{"compound": "hcp cadmium metal", "space_group": "P6₃/mmc", "system": "at a pressure of 2 GPa", "method": "PBEsol+D3(BJ)", "cell volume per atom [Å^3/atom]": 19, "experiment": "Cd (P63/mmc) at ambient pressure: volume = 21.59 Å³/atom (diffraction)"}
{"compound": "hexagonal Sn₂CuIn", "space_group": "P6̄m2", "method": "PET-OMAD-S (machine-learned potential)", "cell volume per atom [Å^3/atom]": 23}
{"compound": "rock-salt cadmium telluride", "space_group": "Fm3̄m", "method": "RPBE", "cell volume per atom [Å^3/atom]": 30, "experiment": "CdTe (F-43m): volume = 34.01 Å³/atom (diffraction)"}
{"compound": "rutile-type silicon dioxide", "system": "-2.4% uniaxial deformation along [110]", "method": "GGA-PBEsol", "cell volume per atom [Å^3/atom]": 8, "experiment": "unstrained SiO2 (P42/mnm): volume = 7.79 Å³/atom (diffraction)"}
{"compound": "white tin (tin)", "method": "GFN1-xTB (tight binding)", "cell volume per atom [Å^3/atom]": 22, "experiment": "volume = 27.06 Å³/atom (298 K, diffraction)"}
{"compound": "rhombohedral CdHgTe₂", "space_group": "R3m", "method": "GGA-PBE", "cell volume per atom [Å^3/atom]": 37}
{"compound": "NaPd", "space_group": "Fd-3m", "method": "MACE-MPA-0 (machine-learned potential)", "cell volume per atom [Å^3/atom]": 19}
{"compound": "Be5Co", "space_group": "F-43m", "method": "DFT-LDA", "cell volume per atom [Å^3/atom]": 8}